First-principles data

According to GGA-PBEsol, the yttrium indium gallium nitride YInGa$_4$N$_6$ [Cm] has a shear modulus (Hill average) of 71.51 GPa, a Young's modulus (Hill average) of 187.3 GPa and a Poisson's ratio (Hill average) of 0.309. At the PET-MAD-S 1.6 (machine-learned potential) level, Ti3CAs [Cmcm] shows a shear modulus (Hill average) of 101.3 GPa, a Young's modulus (Hill average) of 246.6 GPa, a highest zone-centre vibration of the computed cell of 642.9 cm⁻¹, a Poisson's ratio (Hill average) of 0.217, a longitudinal speed of sound in a polycrystal of 7.090 km/s and a transverse speed of sound in a polycrystal of 4.260 km/s. According to HSE, tetragonal perovskite cesium strontium chloride has a shear modulus (Hill average) of 9.97 GPa, a Young's modulus (Hill average) of 25.80 GPa, an elastic constant C11 of 28.23 GPa, an elastic constant C12 of 16.27 GPa, an elastic constant C13 of 12.79 GPa and an elastic constant C33 of 51.77 GPa. At the SevenNet-l3i5 (machine-learned potential) level, the manganese tungsten boride MnW$_3$B$_8$ [Pm] shows a shear modulus (Hill average) of 128.1 GPa, a Young's modulus (Hill average) of 337.9 GPa, a highest zone-centre vibration of the computed cell of 811.3 cm⁻¹, an energy of mixing from MnB2 and WB2 in the R-3m structure of -24.52 meV/atom, a Poisson's ratio (Hill average) of 0.319 and a longitudinal speed of sound in a polycrystal of 6.734 km/s. At the MACE-MPA-0 (machine-learned potential) level, Fe6Pt2PdNi [P4mm] shows a shear modulus (Hill average) of 74.76 GPa, a Young's modulus (Hill average) of 197.3 GPa, an elastic constant C11 of 292.4 GPa, an elastic constant C12 of 77.52 GPa, an elastic constant C13 of 166.2 GPa and an elastic constant C33 of 247.3 GPa. According to PET-OMat-S (machine-learned potential), the silver mercury aluminum selenide AgHg$_2$AlSe$_4$ [I$\bar{4}$2m] has a shear modulus (Hill average) of 15.84 GPa, a Young's modulus (Hill average) of 42.61 GPa, an elastic constant C11 of 59.43 GPa, an elastic constant C12 of 39.98 GPa, an elastic constant C13 of 39.38 GPa and an elastic constant C33 of 55.28 GPa. According to HSE, Yb$_2$H$_2$BrCl [P4mm] has a shear modulus (Hill average) of 14.58 GPa, a Young's modulus (Hill average) of 34.49 GPa, an energy of mixing from YbHCl and YbHBr in the P4/nmm structure of 5.288 meV/atom, a Poisson's ratio (Hill average) of 0.182, a longitudinal speed of sound in a polycrystal of 2.374 km/s and a transverse speed of sound in a polycrystal of 1.479 km/s. According to EAM (force field), the Zr-Ti-Ta-W compound ZrTiTa$_{12}$W$_2$ [Fm$\bar{3}$] has a shear modulus (Hill average) of 54.55 GPa, a Young's modulus (Hill average) of 147.1 GPa, a highest zone-centre vibration of the computed cell of 208.7 cm⁻¹, an energy of mixing from TiTa6W and ZrTa6W in the Pm-3 structure of -3.385 meV/atom, a Poisson's ratio (Hill average) of 0.348 and a longitudinal speed of sound in a polycrystal of 3.961 km/s. According to EAM (force field), the Ag-Au-Cu compound AgAu$_5$Cu [Imm2] has a shear modulus (Hill average) of 32.92 GPa, a Young's modulus (Hill average) of 92.15 GPa, a highest zone-centre vibration of the computed cell of 156.7 cm⁻¹, a Poisson's ratio (Hill average) of 0.400, a longitudinal speed of sound in a polycrystal of 3.411 km/s and a transverse speed of sound in a polycrystal of 1.395 km/s. According to PET-OMat-S (machine-learned potential), the zirconium titanium nickel silicide ZrTi$_2$NiSi$_4$ [Pm] has a shear modulus (Hill average) of 60.85 GPa, a Young's modulus (Hill average) of 159.5 GPa and a Poisson's ratio (Hill average) of 0.311. At the PET-MAD-S 1.6 (machine-learned potential) level, Sr3MgPd3 [Cmcm] shows a shear modulus (Hill average) of 20.50 GPa, a Young's modulus (Hill average) of 53.67 GPa, a Poisson's ratio (Hill average) of 0.309, a longitudinal speed of sound in a polycrystal of 3.670 km/s, a transverse speed of sound in a polycrystal of 1.930 km/s and an elastic Debye temperature of 216.5 K. At the MEAM (force field) level, L12 VPd$_3$ shows a shear modulus (Hill average) of 64.38 GPa, a Young's modulus (Hill average) of 176.1 GPa, an elastic constant C11 of 271.2 GPa, an elastic constant C12 of 196.4 GPa, an elastic constant C44 of 92.62 GPa and a Poisson's ratio (Hill average) of 0.367. Experiment gives VPd3 (I4/mmm) a shear modulus of 75.5 GPa (ultrasonic sound velocities at 10 MHz). According to Stillinger-Weber (force field), HgZnS2 [Pmn21] has a shear modulus (Hill average) of 23.03 GPa, a Young's modulus (Hill average) of 62.61 GPa, a Poisson's ratio (Hill average) of 0.359, a longitudinal speed of sound in a polycrystal of 4.133 km/s, a transverse speed of sound in a polycrystal of 1.938 km/s and an elastic Debye temperature of 230.6 K. According to MACE-MPA-0+D3(BJ) (machine-learned potential), InAlTe$_2$S [Cm] has a shear modulus (Hill average) of 12.63 GPa, a Young's modulus (Hill average) of 32.44 GPa, a highest zone-centre vibration of the computed cell of 406.5 cm⁻¹, an energy of mixing from InAlS3 and InAlTe3 in the Cmc21 structure of 41.95 meV/atom and a Poisson's ratio (Hill average) of 0.284. At the PET-OMAD-S (machine-learned potential) level, HfSi$_4$Ge$_2$C$_7$ [Cm] shows a shear modulus (Hill average) of 114.2 GPa, a Young's modulus (Hill average) of 284.9 GPa, a highest zone-centre vibration of the computed cell of 849.2 cm⁻¹, an energy of mixing from HfSi6C7 and HfGe6C7 in the Imm2 structure of 10.48 meV/atom, a Poisson's ratio (Hill average) of 0.247 and a longitudinal speed of sound in a polycrystal of 7.962 km/s. According to PET-OMat-S (machine-learned potential), Mo4As5P [Cm] has a shear modulus (Hill average) of 77.31 GPa, a Young's modulus (Hill average) of 191.7 GPa, a highest zone-centre vibration of the computed cell of 350.2 cm⁻¹, an energy of mixing from Mo2P3 and Mo2As3 in the C2/m structure of -3.438 meV/atom, a Poisson's ratio (Hill average) of 0.240 and a longitudinal speed of sound in a polycrystal of 5.438 km/s. According to GGA-PBEsol, Hg$_2$Zn$_3$Se$_4$Te [Imm2] has a shear modulus (Hill average) of 20.38 GPa, a Young's modulus (Hill average) of 54.54 GPa, a Poisson's ratio (Hill average) of 0.338, a longitudinal speed of sound in a polycrystal of 3.537 km/s, a transverse speed of sound in a polycrystal of 1.750 km/s and an elastic Debye temperature of 197.5 K. At the MACE-MPA-0 (machine-learned potential) level, dicobalt boride [I4/mmm] shows a shear modulus (Hill average) of 44.39 GPa, a Young's modulus (Hill average) of 124.5 GPa, a Poisson's ratio (Hill average) of 0.402, a longitudinal speed of sound in a polycrystal of 6.007 km/s, a transverse speed of sound in a polycrystal of 2.428 km/s and an elastic Debye temperature of 387.0 K. At the PET-OMat-S (machine-learned potential) level, Cs$_2$GeBr$_3$Cl$_2$I [Cm] shows a shear modulus (Hill average) of 3.98 GPa, a Young's modulus (Hill average) of 10.16 GPa, a highest zone-centre vibration of the computed cell of 269.4 cm⁻¹, an energy of mixing from Cs2GeCl5I and Cs2GeBr5I in the I4mm structure of 2.018 meV/atom, a Poisson's ratio (Hill average) of 0.277 and a longitudinal speed of sound in a polycrystal of 1.858 km/s. At the SevenNet-l3i5 (machine-learned potential) level, the yttrium gallium copper oxide Y$_3$GaCu$_4$O$_8$ [C2/m] shows a shear modulus (Hill average) of 33.36 GPa, a Young's modulus (Hill average) of 91.23 GPa, a highest zone-centre vibration of the computed cell of 713.2 cm⁻¹, an energy of mixing from YCuO2 and GaCuO2 in the P63/mmc structure of 52.76 meV/atom, a Poisson's ratio (Hill average) of 0.367 and a longitudinal speed of sound in a polycrystal of 5.574 km/s. According to r²SCAN, RbKScSbTe$_4$ [P2/m] has a shear modulus (Hill average) of 18.76 GPa, a Young's modulus (Hill average) of 46.75 GPa, an energy of mixing from K2ScSbTe4 and Rb2ScSbTe4 in the P2/m structure of 5.522 meV/atom, a Poisson's ratio (Hill average) of 0.246, a longitudinal speed of sound in a polycrystal of 3.438 km/s and a transverse speed of sound in a polycrystal of 1.996 km/s. At the PET-OMat-S (machine-learned potential) level, In5Ga2N7 [I-4m2] shows a shear modulus (Hill average) of 63.57 GPa, a Young's modulus (Hill average) of 163.9 GPa, an elastic constant C11 of 232.2 GPa, an elastic constant C12 of 50.69 GPa, an elastic constant C13 of 105.5 GPa and an elastic constant C33 of 180.6 GPa. At the PET-OMat-S (machine-learned potential) level, the Sc-Pt-In compound Sc$_5$PtIn$_4$ [P4/mmm] shows a shear modulus (Hill average) of 38.88 GPa, a Young's modulus (Hill average) of 99.08 GPa, an elastic constant C11 of 115.4 GPa, an elastic constant C12 of 52.91 GPa, an elastic constant C13 of 57.79 GPa and an elastic constant C33 of 92.44 GPa. At the PET-OMat-S (machine-learned potential) level, the silver mercury gallium selenide AgHg$_2$GaSe$_4$ [Ama2] shows a shear modulus (Hill average) of 15.64 GPa, a Young's modulus (Hill average) of 42.01 GPa, a highest zone-centre vibration of the computed cell of 236.9 cm⁻¹, a Poisson's ratio (Hill average) of 0.344, a longitudinal speed of sound in a polycrystal of 3.157 km/s and a transverse speed of sound in a polycrystal of 1.542 km/s.